DFT results

Task: estimate the BEEF-vdW result for the (010) surface of GeSiCSn (space group No. 25) (13.2 Å film).
Answer: WF 4.42 eV

Q: What does r²SCAN give for the (100) surface of Zr₂PtSi₂ (space group No. 71) (5.7 Å film)?
A: The average distance from each atom to its closest neighbor is 2.535 Å, the vertical distance between the film's topmost and bottommost nuclei is 3.864 Å and the minimum distance between any two atoms is 2.323 Å.

Task: estimate the r²SCAN result for a neutral In monovacancy (site 1 of 7) in In₇N₆As (space group No. 1) (28-atom cell).
Answer: N(E) within ~0.4 eV of EF 0.096 states/eV per atom

Task: estimate the GGA-PBEsol result for MoRu₇ (space group No. 187).
Answer: N(E) within ~0.2 eV of EF 0.866 states/eV per atom, GH 190.2 GPa, VRH Young's modulus 479.8 GPa, stiffness matrix element C11 579.9 GPa, stiffness matrix element C12 220.8 GPa and stiffness matrix element C13 186.3 GPa

Task: estimate the GGA-PBEsol result for the neutral Br self-interstitial in In₂SnBr₂I₂ (space group No. 2) (35-atom cell).
Answer: maximum change in position of a host atom 1.804 Å

Task: estimate the r²SCAN result for α-BiSeO₃Cl.
Answer: lattice constant a 6.537 Å, lattice parameter b 7.999 Å and cell length c 8.649 Å
Experimentally, it has a = 6.353, b = 7.978, c = 8.651 Å (single crystal, 295 K, single-crystal X-ray diffraction, on the paper's own axes).

Q: What does HSE give for Mn₂FePd₃Ni₃ (space group No. 155) (remark: not the ground state)?
A: The N(E) within ~0.4 eV of EF is 0.314 states/eV per atom, the spin polarisation in the vicinity of the Fermi level is -33.22 %, the maximum site-projected spin moment is 4.249 Bohr magnetons and the mixing enthalpy with respect to P-6m2 FePdNi and P-6m2 MnPdNi is -50.20 meV atom⁻¹.

Q: What does r²SCAN give for MgSiSbAs (space group No. 24)?
A: The GH is 26.86 GPa, the VRH Young's modulus is 69.32 GPa, the VRH Poisson's ratio is 0.290, the aggregate compressional wave velocity VP is 4.837 km s⁻¹, the polycrystalline shear wave velocity is 2.629 km s⁻¹ and the elastic Debye temperature θD is 292.5 K.

Q: What does r²SCAN give for Zr5Ge3O (space group P63/mcm)?
A: The lattice constant a is 8.002 Å and the cell length c is 5.622 Å.

Q: What does GGA-PBEsol give for Y₂Sc₂Ag₇Hg (space group No. 1) (remark: doubtful: the cell and its end members may not have kept one structure)?
A: The mixing enthalpy with respect to C2/m YScAg₄ and C2/m YScHg₄ is -15.00 meV atom⁻¹.

Q: What does PBEsol+U give for the (11-20) surface of InZnVF₆ (space group No. 149) (10.7 Å film) (remark: doubtful: it includes the strain energy of another functional's geometry)?
A: The surface energy per unit area is 0.26 J m-2.

Task: estimate the r²SCAN result for the (11-20) surface of Hf₄AuC₂P (space group No. 187) (6.6 Å film).
Answer: average distance from each atom to its closest neighbor 2.289 Å, vertical distance between the film's topmost and bottommost nuclei 5.643 Å and minimum distance between any two atoms 2.113 Å

Task: estimate the GGA-PBEsol result for Al5PSb4 (space group I-4) (remark: without LO-TO splitting).
Answer: top zone-centre optical mode 391 cm⁻¹

Q: What does HSE give for a slab cut parallel to the (100) plane of Mg₂LaSnGe (about 9 Å thick, with Cd for the outermost Mg)?
A: The calculated energy band gap is 0.00 eV.

Q: What does rigid-ion Morse (force field) give for LiNbO3-type ZnSnO3 (space group R3c)?
A: The stiffness matrix element C44 is 97.84 GPa, the VRH Poisson's ratio is 0.270, the aggregate compressional wave velocity VP is 6.665 km s⁻¹, the polycrystalline shear wave velocity is 3.741 km s⁻¹ and the elastic Debye temperature θD is 556.9 K.

Task: estimate the MGGAC result for an As atom occupying a Si lattice site in NbSiSe (space group No. 129) (1 in 8).
Answer: N(E) within ~0.4 eV of EF 0.378 states/eV per atom